First-principles data

With rigid-ion Morse (force field), we obtain for ilmenite-type ZnTiO3 [R-3] (+2% biaxial strain in the (0001) plane) a mean atomic volume of 10.7 Å3/atom. With DFT-PBEsol, we obtain for ZnCd2SSe2 [Cmc2_1] (uniaxial [100] strain of -2.4%) a mean atomic volume of 24.7 Å3/atom. Calculations on ZnPo [P63mc] (+1% biaxial strain in the (0001) plane) with BLYP yield a mean atomic volume of 35.8 Å3/atom. Experiment gives unstrained ZnPo (F-43m) a volume of 31.39 Å³/atom (diffraction). Calculations on K4Li2AlGaP4 [I222] (at 8 GPa) with DFT (r2SCAN) yield a mean atomic volume of 19.5 Å3/atom.